When Rb3GaF6 [Fm-3m] is calculated with DFT-HSE06, the computed band-gap energy is 8.2 eV. When Ruddlesden-Popper SrLa2Al2O7 [I4/mmm] (along: 0 0 1) is calculated with DFT-r2SCAN, the ideal tensile strength is 16.2 GPa and the critical tensile strain ε<sub>c</sub> at peak stress is 13 %. We ran DFT-r2SCAN on Ba<sub>2</sub>Au<sub>17</sub> [R-3m, no. 166] (NM calculation) and found that its crystal density is 15.52 g/cm^3, its energy of cohesion is 3.59 eV per atom and its DOS at E<sub>F</sub> is 0.184 per eV per atom. We ran DFT-r2SCAN on delafossite SmCuO<sub>2</sub> and found that its crystal density is 6.20 g/cm^3 and its energy above the convex hull of competing phases is 35 meV atom⁻¹. When Cs<sub>3</sub>HSe<sub>2</sub>O<sub>8</sub> [C2/m, no. 12] is calculated with DFT-HSE06, the computed band-gap energy is 6.1 eV. When Zn<sub>2</sub>Sn<sub>2</sub>SbP<sub>3</sub> [C2, no. 5] is calculated with a photovoltaic cell's simulation (drift-diffusion, with HSE06's gap and AMSET on r2SCAN's bands), the monochromatic cell efficiency η at 638 nm is 25.7 %, the fill factor under 638 nm laser illumination is 78 %, the short-circuit current per unit incident power under 638 nm laser illumination is 511 mA/W and the open-circuit voltage (V<sub>OC</sub>) at a laser wavelength of 638 nm is 0.65 V. When Fe<sub>3</sub>Co [P4/mmm, no. 123] is calculated with DFT-r2SCAN, the magnetic moment is 2.4 μ_B/atom. Experiment gives Fe0.75Co0.25 (alloy, Im-3m) a saturation moment per atom of 2.45 μB (magnetization). We ran DFT-r2SCAN on Ta5Mn4Ru [P4/mmm] and found that its formation enthalpy is -0.2 eV per atom. When bilayer calcium ruthenate (Ca<sub>3</sub>Ru<sub>2</sub>O<sub>7</sub>) [Cmc2<sub>1</sub>, no. 36] (u: 4.4, double counting: following, bands: pbesol, kelvin: 600) is calculated with PBEsol+DMFT at 600 K with U = 4.4 eV, the proportion of states on the magnetic ions at the poorer edge of the DMFT band gap, defined as 0 if the gap is absent or set by a broad band is 0.00 %. We ran r2SCAN+rVV10 on Cd<sub>5</sub>Te<sub>4</sub>Se [R3m, no. 160] and found that its modulus of rigidity (G) is 14 GPa and its Young's modulus is 37 GPa. When Al<sub>2</sub>GeO<sub>5</sub> [Pnnm, no. 58] is calculated with DFT-HSE06, the average volume per atom is 11 Å^3/atom. We ran G0W0@r2SCAN on SrAlSiN<sub>3</sub> [P2<sub>1</sub>, no. 4] and found that its offset of the lowest direct bandgap above the fundamental bandgap in one-shot GW before excitonic corrections is 0.05 eV.